DFT results

When AgAl3S5 [P1] is calculated with PBEsol, harmonic, the PBEsol frequency of the lowest zone-center optical mode (imaginary given as negative) is 70 cm^-1, the PBEsol maximum zone-center phonon frequency without the nonanalytic term is 483 cm^-1, the PBEsol highest phonon frequency ω_max is 517 cm^-1, the PBEsol mean phonon frequency ⟨ω⟩ is 256 cm^-1, the edge ratio ν_high/ν_low of the lowest-frequency vibrational band gap calculated with PBEsol (1 if no gap opens) is 1.18 and the PBEsol zero-point energy is 47.7 meV atom⁻¹.
We ran r²SCAN on K2SiAs2 [Ibam] and found that its magnetic moment is 0.00 μ_B/atom.
When LiCo2BO4 [I-42m] is calculated with r²SCAN, the largest site-resolved magnetic moment is 2.32 μB, the spontaneous magnetization is 0.00 T and the ferromagnetic stabilization energy relative to the lowest competing magnetic order is -64 meV per magnetic atom.
We ran DD-r2SCANH with spin-orbit coupling on K2PbO3 [P6_3/mcm] and found that its DD-r2SCANH minimum direct gap minus fundamental gap is 0.11 eV.
We ran GGA-PBE on NiS2O7 [P21] and found that its volume per atom is 13.5 Å^3/atom.
We ran r2SCAN+rVV10 on K2PtC2 [P-3m1] and found that its mass density is 4.26 g/cm^3, its energy above the lowest-energy combination of other phases is -47 meV atom⁻¹ and its cohesion energy is 4.82 eV atom⁻¹.
We ran r²SCAN on BaAu2(CN)4 [I4/mmm] and found that its computed band-gap energy is 1.27 eV.
When PtGeI6 [R-3] is calculated with r2SCAN+D4, the magnetic moment is 0.00 μ_B/atom.
We ran r2SCAN+rVV10 on Sc2Se2IBr [Pmm2] and found that its volume per atom is 28.7 Å^3/atom.
We ran HSE on Tl2CdSnS4 [Pmma] and found that its computed band-gap energy is 0.54 eV.
When Ni2CdIn [Fm-3m] is calculated with r²SCAN, the volume per atom is 14.8 Å^3/atom.
We ran r2SCANh on AgBSeS [I212121] and found that its E_form is -0.26 eV atom⁻¹.
We ran a Pourbaix diagram (r2SCAN+U, with tabulated energies of ions and oxides) on Ba2NiTcO6 [Fm-3m] (pH: 7) and found that its energy above the Pourbaix hull at pH = 7 and E = 1.23 V is 0.35 eV atom⁻¹, its mole fraction of constituent elements other than O and H leached or evolved as gas at 1.23 V, pH 7 is 100 % and its Pilling–Bedworth ratio for the O-containing solids formed at pH 7 and 1.23 V is 0.0.
When Rb2LiAlF6 [P-3m1] is calculated with HSE, the computed band-gap energy is 9.11 eV.
We ran r²SCAN on MgZrSi [P4/nmm] and found that its G-modulus is 65.6 GPa and its elastic modulus is 162 GPa.
When K2Co5O9 [C2/m] is calculated with r2SCAN+U, the largest site-resolved magnetic moment is 2.72 μB, the spontaneous magnetization is 0.00 T and the ferromagnetic stabilization energy relative to the lowest competing magnetic order is -84 meV per magnetic atom.
When BaBOF3 [Cc] is calculated with r²SCAN, the r2SCAN electronic dielectric constant is 2.45.
When double perovskite Ca2FeReO6 is calculated with GGA-PBE, the E_form is -2.14 eV atom⁻¹.
We ran r²SCAN on CsFeH3 [P6_3/mmc] (remark: the magnetic order is undecided) and found that its largest site-resolved magnetic moment is 2.09 μB, its spontaneous magnetization is 0.00 T, its absolute spin polarisation at the Fermi level is 0.0 % and its ferromagnetic stabilization energy relative to the lowest competing magnetic order is -2 meV per magnetic atom.
When LiCaC2N [C2/m] (no spin) is calculated with r²SCAN, the E_form is -0.55 eV atom⁻¹.
When Ac2AlTiO6 [I4/mmm] is calculated with r2SCAN+U, the largest site-resolved magnetic moment is 0.67 μB, the spontaneous magnetization is 0.00 T and the ferromagnetic stabilization energy relative to the lowest competing magnetic order is -9.6 meV per magnetic atom.
We ran r2SCAN+U on SrLaMnWO6 [I-4] and found that its computed minimum direct band gap is 1.46 eV.
We ran GGA-PBE on W3BeB [P4/nmm] and found that its mass density is 15.57 g/cm^3, its energy above the lowest-energy combination of other phases is 89 meV atom⁻¹, its cohesion energy is 7.19 eV atom⁻¹ and its N(EF) is 0.40 per eV per atom.
We ran r²SCAN on Rb8LaFe [P-3m1] and found that its E_form is 0.10 eV atom⁻¹.